Calculated properties

Mo5P4 [I4/m]
functional: DFT-PBE
net magnetic moment: 0.00 μB/atom

P2NCl7 [R-3, rhombohedral]
functional: r²SCAN+D4
net magnetic moment: 0.00 μB/atom

Mg2Nb3B4O3 [P-3m1]
functional: DFT-PBE
density: 5.89 g/cm³
energy above competing phases: 157 meV/atom
cohesive energy: 6.38 eV/atom
states at Fermi level: 0.27 per eV per atom

Sc2InCl3F4 [Immm, orthorhombic]
functional: r²SCAN+rVV10
calculated band gap: 3.05 eV

LiSrAlAs2 [I-4m2, tetragonal]
functional: DFT-r2SCAN
volume: 21.6 Å³/atom

K3As5O9 [P31m, trigonal]
functional: DD-r²SCANH with spin-orbit coupling
calculated band gap: 5.94 eV

K2GeBr6 [P-3m1]
functional: rev-vdW-DF2
net magnetic moment: 0.00 μB/atom

U2TcN2 [I4/mmm]
functional: DFT-r2SCAN
remark: the crystal is unstable
energy given off in reacting with ice: 3.12 eV per molecule

MnFe2GeO6 [R3, rhombohedral]
functional: r²SCAN+U
largest atomic moment: 4.01 μB
lead of parallel spins over the best other order: -130 meV per magnetic atom

Cs4BaBr6 [R-3c, rhombohedral]
functional: r²SCAN+rVV10
volume: 43.8 Å³/atom

KTl [Fd-3m]
functional: DFT-r2SCAN
formation energy: -0.15 eV/atom
measured: KTl (Cmce): formation enthalpy -13.5 kcal/mol, or -0.293 eV/atom (298 K)

RbCoSn3 [P63/mmc, hexagonal]
functional: r²SCAN+rVV10
volume: 33.2 Å³/atom

Sc3OsCl3 [P21/m, monoclinic]
functional: DFT-r2SCAN
volume: 22.8 Å³/atom

Ag3FeCl6 [P-31c, trigonal]
functional: r²SCAN+rVV10
volume: 22.0 Å³/atom

BiTaO4 [I41/amd, tetragonal]
functional: DFT-r2SCAN
volume: 15.7 Å³/atom
measured: BiTaO4 (Pnna): volume 13.72 Å³/atom (diffraction)

IOF [P212121]
functional: r²SCAN+rVV10
density: 5.00 g/cm³
energy above competing phases: 100 meV/atom
cohesive energy: 2.47 eV/atom

Ba2SeF2 [P-3m1, trigonal]
functional: r²SCANh
calculated least direct gap: 4.05 eV
density: 4.95 g/cm³

CoAs2 [Fdd2]
functional: DFT-r2SCAN
net magnetic moment: 0.00 μB/atom

CaLuCuS3 [Cmcm, orthorhombic]
functional: DFT-r2SCAN
electronic permittivity by r2SCAN: 6.45

Y2PdSb2 [P63mc, hexagonal]
functional: r²SCAN+rVV10
volume: 25.2 Å³/atom

LiMg2AlO4 [Fmmm, orthorhombic]
functional: DFT-r2SCAN
net magnetic moment: 0.00 μB/atom

Li4OsO5 [I4/m, tetragonal]
functional: DFT-r2SCAN
net magnetic moment: 0.00 μB/atom

LiH2PO4 [P42cm]
functional: r²SCAN+D4
net magnetic moment: 0.00 μB/atom

HgSi2O5 [C2, monoclinic]
functional: DD-r²SCANH with spin-orbit coupling
excess of the least direct gap over the band gap by DD-r2SCANH: 0.35 eV

Ba3SnO [I4/mcm, tetragonal]
functional: DFT-r2SCAN
net magnetic moment: 0.00 μB/atom

La3Pr2Au4 [P63/mcm, hexagonal]
functional: DFT-r2SCAN
bulk modulus: 57 GPa

SrFe2O4 [Pmna, orthorhombic]
functional: r²SCAN+U
net magnetic moment: 0.00 μB/atom

LaRu2Ga2 [I4/mmm, tetragonal]
functional: DFT-r2SCAN
volume: 18.8 Å³/atom

Ba2OSe [P4/nmm, tetragonal]
functional: DFT-HSE06
calculated band gap: 3.07 eV

Ta2VCo2Si3 [Cmcm]
functional: DFT-PBE
density: 9.47 g/cm³
energy above competing phases: 90 meV/atom
cohesive energy: 6.26 eV/atom
states at Fermi level: 0.63 per eV per atom

ErIrPtSi2 [P4/nmm, tetragonal]
functional: DFT-PBE
density: 12.03 g/cm³
states at Fermi level: 0.30 per eV per atom

AgSnF6 [P-1]
functional: DFT-r2SCAN
largest atomic moment: 0.62 μB
magnetisation: 0.00 T
lead of parallel spins over the best other order: -2 meV per magnetic atom